Calculated properties

1. Hf2O8TaTi (C2/m, no. 12): PET-OMat-S (machine-learned potential) (remark: without LO-TO splitting) top optical phonon 785 cm⁻¹
2. Ag2SnTe3 (Cmc2_1, no. 36): PET-MAD-S 1.6 (machine-learned potential) shear modulus (Hill average) 11.58 GPa, Young's modulus (Hill average) 31.79 GPa, Poisson's ratio (Hill average) 0.373, longitudinal speed of sound in a polycrystal 3.113 km/s, transverse speed of sound in a polycrystal 1.402 km/s, elastic Debye temperature 145.8 K
3. InS (Fm-3m), at 1.5 GPa: hybrid DFT (HSE06) volume 21.8 Å³ per atom [expt.: InS (Pnnm) at ambient pressure: volume = 23.29 Å³/atom (diffraction)]
4. ordered Hg0.125Zn0.875S0.75Se0.25 (P3m1, no. 156): SOGGA11-X calculated band gap 3.93 eV
5. GeP (R-3m), on the lattice of SiP: r2SCAN+D3(BJ) bulk modulus 57 GPa
6. Co6P4Zr (P-6m2, no. 187): SevenNet-0 (machine-learned potential) volume 11.5 Å³ per atom
7. HInNaP (P6_3mc, no. 186): hybrid DFT (HSE06) energy of formation -0.30 eV per atom
8. Al3EuMg (I-4m2, no. 119): HISS transverse speed of sound in a polycrystal 3.404 km/s, elastic Debye temperature 393.0 K
9. Nb5Ta4 (I4/mmm, no. 139): DFT (r2SCAN) volume 18.0 Å³ per atom
10. Al3Hf2Ru (P6_3/mmc, no. 194), +2.4% uniaxial strain along [11-20]: PET-OMat-S (machine-learned potential) energy relative to the unstrained cell 5.514 meV/atom, uniaxial stress, positive in tension 4.241 GPa
11. Ni5Si (Cmmm, no. 65), +1.6% biaxial strain in the (001) plane: DFT-PBEsol longest distance from Si to its first shell of neighbours 2.470 Å, strain normal to the (001) plane -2.131 %
12. Fe5Si3U (P4/mmm, no. 123): DFT-PBEsol (remark: doubtful) lattice constant a 3.869 Å, lattice constant c 7.465 Å, density 8.938 g/cm³, mean distance to the nearest neighbour 2.364 Å
13. MnGeO4 (C2/m): PBEsol+SOC net moment 0.50 μB per atom
14. AlMnPtTi (F-43m, no. 216): DFT (r2SCAN) energy of formation -0.72 eV per atom
15. SbTi (P2_13, no. 198), on the lattice of ZrSb: hybrid DFT (HSE06) Poisson's ratio (Hill average) 0.276, longitudinal speed of sound in a polycrystal 3.779 km/s, transverse speed of sound in a polycrystal 2.104 km/s, elastic Debye temperature 247.3 K
16. Al5IrTi2 (C2/m, no. 12): hybrid DFT (HSE06) calculated band gap 0.00 eV